crystal; space group; method; remark; result; experiment
trigonal CN2O2Sm2; P-3m1, no. 164; DFT (r2SCAN); -; volume 15.0 Å³/atom; -
trigonal CuI3Si2; P-3m1, no. 164; derived from a calculation of effective masses (r2SCAN on HSE06+D3's structure, without spin-orbit coupling); -; mean hole mass within the layers in r2SCAN 1.33 mₑ; -
trigonal BiSnTe; P-3m1, no. 164; DFT (r2SCAN); -; net moment 0.00 μB/atom; -
monoclinic Ge2PbS3; P21/c, no. 14; HSE06 with spin-orbit coupling; -; "excess of the least direct gap over the band gap by HSE06 with spin-orbit coupling 0.20 eV; narrowing of HSE06's band gap by spin-orbit coupling 0.23 eV"; -
monoclinic BrCaFTe; P21/m, no. 11; r2SCAN+rVV10; -; "least plasma energy over polarisations 0.01 eV; share of sunlight that a flat surface absorbs 66 %; plasmonic quality −ε1/ε2 at 1550 nm 4.14; reflectance at 1550 nm 65 %; contrast of the reflectance between polarisations at 1550 nm 81 points"; -
trigonal PbPtSe; P3121, no. 152; DFT-PBEsol; -; net moment 0.00 μB/atom; -
trigonal AlHSe; P3m1, no. 156; hybrid DFT (HSE06); -; calculated least direct gap 4.26 eV; -
HgPdS2; P21/c; r2SCAN+rVV10; -; net moment 0.00 μB/atom; -
orthorhombic Ag2NaSb; Cmcm, no. 63; DFT-PBEsol; -; "phonon-limited resistivity at 300 K along the best direction 22.04 μΩ cm; ratio of the highest to the lowest resistivity by direction 9.71; phonon-limited resistivity at 77 K by Ziman's formula 7.70 μΩ cm; rise of the phonon-limited resistivity with temperature at 300 K 0.34 % per K; Drude lifetime of the electrons at 300 K 8.4 fs; plasma energy in PBEsol 4.15 eV"; -
tetragonal CaPtSi3; I4mm, no. 107; PBEsol, quasi-harmonic to first order; -; "mean linear thermal expansion at 300 K by PBEsol 10.6 10⁻⁶/K; mean linear thermal expansion from 300 to 1000 K by PBEsol 11.5 10⁻⁶/K; mean Grüneisen parameter at 300 K by PBEsol 1.61; thermal pressure coefficient at 300 K by PBEsol 3.46 MPa/K"; -
trigonal LiP2SbSe6; P-31c, no. 163; DFT (r2SCAN); -; net moment 0.00 μB/atom; -
orthorhombic As2Cs2Ga2O7; Imm2, no. 44; the Bethe-Salpeter equation (on r2SCAN's bands); -; "total oscillator strength of the first bright exciton 1.60 per nm³; height of the lowest singlet exciton above the lowest triplet 915.4 meV; best-polarised oscillator strength of the first bright exciton 4.8 per nm³; binding energy of the lowest singlet exciton by the Bethe-Salpeter equation 1.045 eV; height of the first bright exciton above the lowest singlet 247 meV"; -
hexagonal CaRh6Sb4; P-6m2, no. 187; DFT (r2SCAN); -; volume 18.1 Å³/atom; -
L12 Rh3Ti; -; phonons alone in r2SCAN, at 300 K; -; mean free path of electrons at 300 K in r2SCAN 7.1 nm; -
LiW2N4H3; Pm; vdW-DF3-opt2; -; "density 8.88 g/cm³; energy above competing phases 21 meV/atom"; -
trigonal AlCOSc; P-3m1, no. 164; DFT (r2SCAN); -; net moment 0.00 μB/atom; -
La2Ga2I; P63/mmc; isotropic Eliashberg theory in PBEsol; -; superconducting temperature by isotropic Eliashberg theory 0.0 K; -
hexagonal HfTe; P-6m2, no. 187; r2SCAN+D4; -; volume 23.3 Å³/atom; -
tetragonal FO2PbSc; P4/mmm, no. 123; hybrid DFT (HSE06); -; calculated least direct gap 3.15 eV; -
tetragonal CaF2H2K2; I4/mmm, no. 139; r2SCAN+rVV10; -; net moment 0.00 μB/atom; -
Mn2Cu4GaAl; R-3m; DFT (r2SCAN); -; energy of formation -0.18 eV/atom; -
rhombohedral Li2PS4Tm3; R-3m, no. 166; DFT (r2SCAN); -; volume 20.1 Å³/atom; -
LiGe2As3; Cc; DFT (r2SCAN); -; volume 22.9 Å³/atom; -
TiWC2; R-3m; DFT (r2SCAN); -; "density 10.42 g/cm³; cohesive energy 7.47 eV/atom; states at Fermi level 0.29 per eV per atom"; -
CsCl-type IrLu; -; DFT (r2SCAN); -; volume 18.6 Å³/atom; volume 18.50 Å³/atom (diffraction)
Tl3(HPO3)(OH); R3; hybrid DFT (HSE06); -; calculated band gap 3.24 eV; -
rhombohedral AgBiCl6K2; R3, no. 146; r2SCAN+rVV10; -; net moment 0.00 μB/atom; -
trigonal CaCd2Sb2; P-3m1, no. 164; r2SCAN+rVV10; without LO-TO splitting; top optical phonon 171 cm-1; -
hexagonal niobium disilicide; -; PBEsol, Reuss's bound at 300 K; -; Reuss bulk modulus at 300 K by PBEsol 180 GPa; bulk modulus 191.5 GPa (single crystal, resonant ultrasound spectroscopy)
triclinic Hg3IO; P-1, no. 2; DFT (r2SCAN); -; electronic permittivity by r2SCAN 6.51; -
trigonal Br2Cd2O; P3m1, no. 156; r2SCAN+rVV10; -; calculated band gap 1.06 eV; -
orthorhombic Rb2Te2; Pbam, no. 55; r2SCAN+rVV10; -; "density 4.58 g/cm³; energy above competing phases -26 meV/atom; cohesive energy 2.70 eV/atom"; -